First-principles data

We ran r²SCAN on Sn4S2SeTe (Pmmm) and found that its volume is 27.3 Å³ per atom.

When rhombohedral ordered AlP₀.₅Sb₀.₅ (No. 160) is calculated with GGA-PBE, the volume is 25.3 Å³ per atom.

When orthorhombic Co₅Ir (No. 38) (+2% equibiaxial strain in (100)) is calculated with SevenNet-l3i5 (machine-learned potential), the volume is 12.0 Å³ per atom.

When orthorhombic GeSc₂Se₂Te₂ (No. 25) (+0.75% equibiaxial strain in (010)) is calculated with GGA-PBE, the volume is 27.1 Å³ per atom.

We ran r²SCAN on ZrTiVN3 (P3m1) (+1.6% uniaxial strain along [1-100]) and found that its volume is 10.2 Å³ per atom.

We ran SevenNet-0 (machine-learned potential) on rhombohedral Zr₂CN (No. 166) and found that its volume is 12.7 Å³ per atom.

We ran GGA-PBEsol on TaNbMo4P6 (Cm) (-3% biaxial strain in the (100) plane) and found that its volume is 14.1 Å³ per atom.

When orthorhombic Ga₂La₃Lu₃O₁₀ (No. 42) is calculated with r²SCAN, the volume is 14.1 Å³ per atom.

We ran r²SCAN on AuCu3-type Sn₃Y (No. 221) and found that its volume is 25.9 Å³ per atom.

When SiGe (R3m) (+1.6% biaxial strain in the (0001) plane) is calculated with GFN1-xTB (tight binding), the volume is 23.6 Å³ per atom.

When Pb2HfTiO6 (P4mm) is calculated with GGA-PBEsol, the volume is 13.3 Å³ per atom.

We ran SevenNet-l3i5 (machine-learned potential) on cubic GaY₃C (No. 221) and found that its volume is 23.1 Å³ per atom.

When tetragonal GeSc₂Te₄ (No. 119) is calculated with RPBE, the volume is 30.9 Å³ per atom.

When NaCl-type lithium hydride (+1% equibiaxial strain in (001)) is calculated with GGA-PBEsol, the volume is 8.0 Å³ per atom. In experiments on unstrained LiH (Fm-3m), the volume is 8.16 Å³/atom (diffraction).

We ran MACE-MPA-0+D3(BJ) (machine-learned potential) on monoclinic GeC₃O₈ (No. 5) and found that its volume is 9.2 Å³ per atom.

When tetragonal NdBC (No. 107) is calculated with r²SCAN, the volume is 17.3 Å³ per atom.

We ran GGA-PBEsol on Au3Ga (Pm-3m) and found that its volume is 16.7 Å³ per atom.

We ran AM05 on rhombohedral strontium hafnium oxide (SrHfO₃) (No. 160) and found that its volume is 13.8 Å³ per atom.

When Li4Mn5Sb3O16 (Cm) is calculated with PBE+U, the volume is 11.7 Å³ per atom.

We ran PET-OMat-S (machine-learned potential) on α-Ti₃C₂Si (uniaxial strain ε = +1% along [11̄00]) and found that its volume is 12.2 Å³ per atom. Experiment gives unstrained Ti3C2Si (P63/mmc) a volume of 11.89 Å³/atom (diffraction).

When MgZnSe2 (R3m) (at 3 GPa) is calculated with PET-OMAD-S (machine-learned potential), the volume is 23.0 Å³ per atom.

We ran GGA-PBE on C15 Zn₂Hf and found that its volume is 16.3 Å³ per atom. Experimentally, Zn2Hf (Fd-3m) has a volume of 16.34 Å³/atom (diffraction).

We ran PET-OMAD-S (machine-learned potential) on orthorhombic calcium gallium sulfide (CaGa₂S₄) (No. 66) and found that its volume is 21.4 Å³ per atom. When CaGa2S4 (P21/c) is measured, the volume is 22.55 Å³/atom (270 K, diffraction).

We ran PET-OMat-S (machine-learned potential) on hexagonal ZnBaCO₃F₂ (No. 176) (-3% equibiaxial strain in (101̄0)) and found that its volume is 12.8 Å³ per atom. When unstrained ZnBaCO3F2 (P63/m) is measured, the volume is 12.56 Å³/atom (diffraction).